Simulation summary

SrCaAu2Sn2 (P-3m1) by GGA-PBEsol → density of electronic states g(E) within roughly 0.2 eV on either side of the Fermi level 0.314 states/eV per atom, G_VRH 34.57 GPa, polycrystalline Young's modulus (Hill) 86.35 GPa, elastic stiffness coefficient c11 142.4 GPa, elastic stiffness coefficient c12 53.86 GPa, elastic stiffness coefficient c13 24.30 GPa
copper aluminate (I41/amd), iron-on-aluminum substitution, substituted fraction x = 1/8 by r²SCAN → density of electronic states g(E) within roughly 0.4 eV on either side of the Fermi level 0.341 states/eV per atom, spin polarisation near the Fermi level -91.56 %, total spin moment per cell 5 μB, largest on-site spin moment 1.759 μB
MgCdS2 (R3m), (11-20) surface, 8.1 Å film by HSE → IP 6.8 eV
K4Re2OCl10 (Fmmm), technetium-on-rhenium substitution, substituted fraction x = 1/4 by GGA-PBEsol (remark: not the ground state; doubtful: the cells may be in different spin or electronic states, so their differences needn't come from the stated change) → total spin moment per cell 2 μB, largest on-site spin moment 1.098 μB
LuZnSn2, (100) film, about 8 Å thick, with Y for the outermost Lu by SG4 → density of electronic states g(E) within roughly 0.2 eV on either side of the Fermi level 0.593 states/eV per atom
TiTaCN (R3m), (11-20) slab, 4.6 Å thick layer by SevenNet-l3i5 (machine-learned potential) → surface energy per unit area 2.9 J m⁻²
CsK2I2Br (Cmmm) by PET-OMat-S (machine-learned potential) → formation energy per atom -1.7 eV/atom
In2Al5As6Sb (Cm) by r²SCAN → calculated largest energy gap near the Fermi level 1.412 eV, calculated electronic gap between occupied and empty levels 1.412 eV
Zr2ZnN (Cmcm), (001) surface, 8.8 Å film by HISS → density of electronic states g(E) within roughly 0.2 eV on either side of the Fermi level 0.407 states/eV per atom
chalcopyrite CuBS2, germanium-on-copper substitution, substituted fraction x = 1/8 by GGA-PBEsol (remark: doubtful) → total spin moment per cell 0.082 μB, largest on-site spin moment 0.012 μB
HfTi3C4 (Cmce) by PET-OMat-S (machine-learned potential) → G_VRH 138.5 GPa, polycrystalline Young's modulus (Hill) 343.0 GPa, highest Γ-point phonon frequency of the simulation cell 684.2 cm⁻¹, E_mix (ref. TiC and HfC, both P63/mmc) 30.89 meV per atom, Poisson's ratio νH in the Hill approximation 0.239, longitudinal wave velocity of the polycrystalline aggregate 7.749 km s⁻¹
B2 ruthenium aluminide (Pm-3m), arsenic-on-ruthenium substitution, substituted fraction x = 1/16 by GGA-PBEsol → density of electronic states g(E) within roughly 0.4 eV on either side of the Fermi level 0.626 states/eV per atom
TiMnSb (P63/mmc) by GGA-PBEsol → formation energy per atom -0.2 eV/atom
Ta7Cr6, (10-11) film, about 8 Å thick, with Fe for the outermost Cr by r²SCAN (remark: doubtful) → workfunction 4.2 eV
Mg4Pt2Ag (R-3m), (0001) slab, 14.2 Å thick layer by GGA-PBEsol → workfunction 3.2 eV
KAuSe (Cmcm) by HSE → average volume per atom 32 Å3/atom; vs expt.: volume = 29.27 Å³/atom (diffraction)